First-principles data

[r2SCAN meta-GGA] Nb3AlC in Cmcm: incompressibility = 199 GPa
[r2SCAN meta-GGA] Cs2Ag4CdFe6F26 in R-3m: magnetization allowing for noncollinear spins = 0.00 T, EFM − E_min (minimum over collinear and non-collinear orders) = 87 meV per magnetic atom
[r2SCAN meta-GGA] TiCoB in Pnma: calculated band gap = 0.0 eV
[r2SCAN meta-GGA] Ba2La2NbAs5 in P21/m: E_f = -1.3 eV per atom
[r2SCAN meta-GGA] ZnAl2SiN4 in Imma: E_f = -1.2 eV per atom
[r2SCAN+rVV10] nitronium nitrate (nitrogen pentoxide): average volume per atom = 11 Å3/atom [experimental value: volume = 11.89 Å³/atom (diffraction)]
[r2SCAN meta-GGA] Al5BiP4 in P21: calculated smallest direct band-gap energy Eg,dir = 2.12 eV
[HSE06 hybrid DFT] Ag4RuO5 in P4/mbm: average volume per atom = 14 Å3/atom
[r2SCAN meta-GGA] wolframite-type scandium tantalate in P2/c: G = 79 GPa, Young's modulus E = 209 GPa
[r2SCAN+rVV10] orthorhombic chromium(II) iodide: E_f = -0.6 eV per atom [experimental value: formation enthalpy = -159 kJ/mol (orthorhombic)]
[r2SCAN+U] Gd4MgMnCr2O12 in P-1: E_f = -3.2 eV per atom
[derived from the RPA on a second structure type (on r2SCAN's orbitals)] magnesium polonide in P63mc, type: rock salt: absolute RPA energy difference from the rock-salt structure = 37 meV/atom